Calculated properties

In₄Te₂SeS (Pm) by HSE06@PBE → computed band-gap energy 0.4 eV
rhombohedral BaTiO3 (R3m) by PBE+U → computed band-gap energy 2.6 eV; vs experimental value: BaTiO3 (P4mm): band gap 3.2 eV (undoped)
SnPbPt₂S₃Se₅, free-standing 2D crystal by HSE03 → computed band-gap energy 0.9 eV
Bi3SbTe6 (Pm), sheet, 2 layers by r²SCAN+D3(BJ) → computed band-gap energy 0.7 eV
rock-salt ZrN (Fm-3m), (001) surface, 4.6 Å film by WC → computed band-gap energy 0.0 eV; vs experimental value: bulk ZrN (NaCl type, Fm-3m): band gap 0 eV (a metal, no gap)
Fe₂Ni₃ (R-3m) by PBEsol → computed band-gap energy 0.0 eV
GaAlN2 (R3m) by HSE06@PBE → computed band-gap energy 4.0 eV
Co₂TaNb₅S₁₂ (P321) by PBEsol → computed band-gap energy 0.0 eV
Zr₃Ti₃NiAl₂ (Amm2) by PBEsol → computed band-gap energy 0.0 eV
scandium orthotantalate (Cmc2₁) by PBEsol → computed band-gap energy 3.5 eV
SnGeSeTe (Pm) by PBE → computed band-gap energy 0.3 eV
CdMgZnO₃ (Cm) by PBE0@PBE → computed band-gap energy 3.1 eV
β-gallium sesquioxide (100) surface (C2/m), 11.8 Å film by HSE06@PBE → computed band-gap energy 4.2 eV; vs experimental value: bulk Ga2O3 (β, C2/m): optical gap 4.7 eV (single crystal, (100) face, UV transmission)
baddeleyite (zirconium(IV) oxide), (001) facet, 10.6 Å film by PBE → computed band-gap energy 3.9 eV; vs experimental value: bulk ZrO2 (P21/c): band gap 5.3 eV
GaAl₂P₃ (010) surface (Imm2), 5.8 Å film by HSE06@PBE → computed band-gap energy 1.2 eV
InSb, (110) film, about 9 Å thick by HSE06@PBE → computed band-gap energy 1.2 eV